DFT results

Crystal; Symmetry; System; experimental value; Method; Result
MnGe₂; I4/mcm; -; -; HISS; "density of states within about 0.2 eV of the Fermi level 0.318 states/eV per atom; spin polarisation near the Fermi level -7.55 %; largest spin moment on one atom 3.175 μB"
HfGeN₂O; I4mm; -; -; r2SCAN; mean electron effective mass 0.20 m_e
TiGeSe; P4/nmm; +1% axial strain along [100] at fixed cross-section; -; r2SCAN; "energy relative to the unstrained cell 1.034 meV/atom; uniaxial stress, positive in tension 2.149 GPa"
C₁₈H₄Cl₄N₄S₄; P1̄; under 1 GPa pressure; C18H4Cl4N4S4 (P-1): a = 6.1, b = 7.63, c = 10.25 Å (single crystal, single-crystal X-ray diffraction, on the paper's own axes); HSE06+D3; "lattice constant a 5.996 Å; lattice constant b 7.645 Å; lattice constant c 10.23 Å; density 2.020 g/cm³; mean distance to the nearest neighbour 1.364 Å; shortest distance from Cl to its first shell of neighbours 1.703 Å"
ordered Sr₀.₅Ca₀.₅O; P3̄m1; -; -; PBEsol; energy relative to the P-3m1 order with 25% unlike pairs 0.673 meV/atom
KLuTe₂; P6₃/mmc; -; -; BEEF-vdW; mean electron effective mass 0.50 m_e
ordered GaSe₀.₂₅S₀.₇₅; Cm; -; -; PET-MAD-S 1.6+D3(BJ) (machine-learned potential); formation energy -0.8 eV/atom
A15 V₃Si; -; -; a = 4.722 Å (A15), density = 5.7 g/cm³ (298 K); PBEsol; "lattice constant a 4.664 Å; density 5.924 g/cm³; mean distance to the nearest neighbour 2.401 Å"